Calculated properties

When AlB$_{2}$N$_{2}$P (Imm2, orthorhombic) (-2.4% equibiaxial strain in (001)) is calculated with PBEsol, the atomic volume is 12.6 Å³/atom. Experimentally, RuTi (Pm-3m) has a volume of 14.47 Å³/atom (diffraction). When CsCl-type RuTi is calculated with PBE, the atomic volume is 14.6 Å³/atom. We ran r²SCAN+D3(BJ) on ordered InTe$_{0.125}$S$_{0.375}$Se$_{0.5}$ (P3m1, trigonal) (-1% uniaxial deformation along [1$\bar{1}$00]) and found that its total energy per atom referenced to zero strain is 0.573 meV/atom and its axial stress under uniaxial loading (tensile positive) is -0.620 GPa. When BiO$_{3}$Ru (R3c, rhombohedral) (-1.5% uniaxial deformation along [0001]) is calculated with PBE, the D(E) averaged from about 0.2 eV below to about 0.2 eV above E$_{F}$ is 0.670 states/eV per atom, the total energy per atom referenced to zero strain is 1.028 meV/atom and the axial stress under uniaxial loading (tensile positive) is -1.666 GPa. When a free-standing 2D crystal of ordered AlSe$_{0.5}$S$_{0.5}$ (fixed Ga$_{2}$SeS cell) is calculated with PBE, the lowest zone-centre optic mode frequency (negative when imaginary) is 72.86 cm⁻¹. We ran PBE+D3(BJ) on ordered W$_{0.75}$Mo$_{0.25}$Se$_{1.5}$Te$_{0.5}$ (P3m1, trigonal) (+0.75% equibiaxial strain in (0001)) and found that its effective mass of electrons is 0.55 m_e. We ran r2SCAN on Ruddlesden–Popper Ba$_{3}$O$_{7}$Sn$_{2}$ and found that its effective mass of electrons is 0.37 m_e. We ran AM05 on BiLi$_{2}$NbO$_{6}$ (R3, rhombohedral) and found that its atomic volume is 12.2 Å³/atom. Experimentally, AgMg (Pm-3m) has a density of 6.07 g/cm³ (beta', single crystal, 200 K) and a = 3.311 Å (diffraction). When B2 AgMg is calculated with r2SCAN, the density ρ is 6.124 g/cc, the lattice parameter along the a axis is 3.297 angstrom and the mean bond length between the Mg site and its 8 nearest neighbours is 2.855 angstrom. We ran PBE+D3(BJ) on TiReS3Se (P3m1) and found that its magnetization M is 0.12 μB per atom. When W2GeSiO8 (Cmm2) is calculated with PBE, the ΔE$_{f}$ is -1.85 eV atom⁻¹. When AlHf (P4/mmm, tetragonal) (fixed TiAl cell) is calculated with PET-MAD-S 1.6 (machine-learned potential), the lowest zone-centre optic mode frequency (negative when imaginary) is 290.4 cm⁻¹. When WMoN2 (Pmm2) (-1% uniaxial strain along [100]) is calculated with PBEsol (remark: doubtful: the average over energy may be far from the value at the Fermi level itself, and can even change the other way), the D(E) averaged from about 0.2 eV below to about 0.2 eV above E$_{F}$ is 0.507 states/eV per atom. We ran PBEsol on a free-standing 2D crystal of O$_{2}$PbSn (-1.5% uniaxial strain along the shortest lattice vector) and found that its total energy per atom referenced to zero strain is -0.071 meV/atom and its uniaxial stress (tension positive) is 0.033 N/m. We ran LDA on ordered Ba$_{0.5}$Sr$_{0.5}$TiO$_{3}$ (Amm2, orthorhombic) (remark: doubtful: it includes the strain energy of another functional's geometry) and found that its E − E(Pmm2 ordering) is 5.074 meV/atom. We ran PBEsol on CMg$_{2}$Na$_{2}$Se (Pmm2, orthorhombic) and found that its ΔE$_{f}$ is -0.02 eV atom⁻¹. When CoMnPd (I4mm, tetragonal) is calculated with PBE, the calculated bandgap is 0.00 eV. We ran PBEsol on MoAl2 (I4/mmm) (remark: without LO-TO splitting) and found that its highest-frequency Γ mode without LO–TO splitting is 320 cm⁻¹. We ran rVV10 on Mo$_{2}$Se$_{8}$VZr (P$\bar{3}$m1, trigonal) and found that its magnetization M is 0.09 μB per atom. We ran PET-OMat-S (machine-learned potential) on PtNi3Al4 (Pm) and found that its Hill-averaged shear modulus G$_{H}$ is 60.91 GPa and its Young's modulus (Voigt–Reuss–Hill average) is 161.4 GPa. When ordered BaZr$_{0.5}$Ti$_{0.5}$O$_{3}$ (Amm2, orthorhombic) (+1.5% equibiaxial strain in (001)) is calculated with rev-vdW-DF2, the harmonic mean of the directional hole effective masses is 1.278 m_e. We ran Stillinger-Weber (force field) on ordered Cd$_{0.5}$Hg$_{0.5}$S$_{0.5}$Se$_{0.5}$ (P3m1, trigonal) (+0.8% uniaxial deformation along [0001]) (remark: without LO-TO splitting) and found that its highest-frequency Γ mode without LO–TO splitting is 343 cm⁻¹. When half-Heusler MgPtSb is calculated with AM05, the lowest zone-centre optic mode frequency (negative when imaginary) is 137.0 cm⁻¹. We ran r²SCAN+rVV10 on ordered PbSn$_{0.5}$Ge$_{0.5}$F$_{4}$ (P4mm, tetragonal) (fixed Ca$_{2}$SnGeF$_{8}$ cell) and found that its average nearest-neighbor distance ⟨d$_{NN}$⟩ is 2.201 angstrom and its mean bond length between the Pb site and its 13 nearest neighbours is 2.754 angstrom.